Simulation summary

| formula | symmetry | system | experimental value | method | result |
|---|---|---|---|---|---|
| HfSeH2 | Pmn21 | - | - | DFT (r2SCAN) | lattice parameter a 3.486 angstrom; cell parameter along the b axis 5.001 angstrom; lattice parameter c 5.493 angstrom; mass per unit volume 8.998 g/cc; average distance from each atom to its closest neighbor 2.138 angstrom; shortest H–X distance (X in the first shell) 2.007 angstrom |
| Ir2HfSc2 | P-3m1, trigonal | under uniaxial strain of +1.5% in the [11-20] direction | - | DFT (r2SCAN) | lattice parameter a 4.479 angstrom; lattice parameter c 5.641 angstrom; mass per unit volume 10.96 g/cc; average distance from each atom to its closest neighbor 2.746 angstrom; shortest Sc–X distance (X in the first shell) 2.776 angstrom; d_max from Sc to its first coordination shell 3.255 angstrom |
| Li5HF4 | R-3m, rhombohedral | biaxially strained by +2% in the (0001) plane | - | DFT (r2SCAN) | lattice parameter a 2.879 angstrom; lattice parameter c 34.47 angstrom; mass per unit volume 2.248 g/cc; average distance from each atom to its closest neighbor 2.019 angstrom; shortest F–X distance (X in the first shell) 2.016 angstrom; d_max from F to its first coordination shell 2.017 angstrom |
| MnCr2Ti | F-43m, cubic | - | - | DFT (r2SCAN) | lattice parameter a 5.776 angstrom; mass per unit volume 7.129 g/cc; average distance from each atom to its closest neighbor 2.501 angstrom |
| AlB5P5As | Pm, monoclinic | - | - | DFT (r2SCAN) | lattice parameter a 5.840 angstrom; cell parameter along the b axis 3.323 angstrom; lattice parameter c 8.264 angstrom; mass per unit volume 3.219 g/cc; average distance from each atom to its closest neighbor 2.013 angstrom; interaxial angle β in the conventional cell 90.22 degrees |
| Hf2MgC | P63/mmc, hexagonal | - | - | DFT (r2SCAN) | lattice parameter a 3.279 angstrom; lattice parameter c 15.66 angstrom; mass per unit volume 8.959 g/cc; average distance from each atom to its closest neighbor 2.515 angstrom; shortest interatomic distance involving Mg 3.279 angstrom |
| half-Heusler TaFeSb | F-43m | - | a = 5.938 Å (cubic half-Heusler, ceramic, powder XRD) | DFT (r2SCAN) | lattice parameter a 5.916 angstrom; mass per unit volume 11.50 g/cc; average distance from each atom to its closest neighbor 2.562 angstrom; shortest Fe–X distance (X in the first shell) 2.562 angstrom; d_max from Fe to its first coordination shell 2.562 angstrom |
| AlPtSr2 | R3m, rhombohedral | under uniaxial strain of -1% in the [11-20] direction | - | DFT (r2SCAN) | lattice parameter a 4.347 angstrom; lattice parameter c 25.16 angstrom; mass per unit volume 4.847 g/cc; average distance from each atom to its closest neighbor 2.899 angstrom; shortest Al–X distance (X in the first shell) 2.495 angstrom; d_max from Al to its first coordination shell 2.508 angstrom |
| rock-salt lead(II) sulfide | - | biaxially strained by -2% in the (111) plane | unstrained PbS (NaCl type, Fm-3m): a = 5.92 Å (298 K); unstrained PbS (cubic, Fm-3m): density = 7.6 g/cm³ (298 K) | DFT (PBEsol) | lattice parameter a 5.868 angstrom; mass per unit volume 7.874 g/cc; average distance from each atom to its closest neighbor 2.934 angstrom; shortest S–X distance (X in the first shell) 2.934 angstrom; d_max from S to its first coordination shell 2.934 angstrom; relative change in the (111) interplanar spacing 2.178 % |
| ZnMgO2 | P3m1, trigonal | - | - | DFT (r2SCAN) | lattice parameter a 3.260 angstrom; lattice parameter c 10.28 angstrom; mass per unit volume 4.271 g/cc; average distance from each atom to its closest neighbor 1.971 angstrom; shortest O–X distance (X in the first shell) 1.960 angstrom; d_max from O to its first coordination shell 1.992 angstrom |
| AlGaN2 | R-3m, rhombohedral | under uniaxial strain of +1.5% in the [0001] direction | - | DFT (r2SCAN) | lattice parameter a 2.916 angstrom; lattice parameter c 29.09 angstrom; mass per unit volume 5.802 g/cc; average distance from each atom to its closest neighbor 2.064 angstrom; shortest Al–X distance (X in the first shell) 2.043 angstrom; d_max from Al to its first coordination shell 2.054 angstrom |
| InBN2 | P-4m2, tetragonal | biaxially strained by -1.5% in the (110) plane | - | DFT (r2SCAN) | lattice parameter a 2.934 angstrom; lattice parameter c 4.590 angstrom; mass per unit volume 6.460 g/cc; average distance from each atom to its closest neighbor 1.776 angstrom; shortest In–X distance (X in the first shell) 2.099 angstrom; d_max from In to its first coordination shell 2.099 angstrom |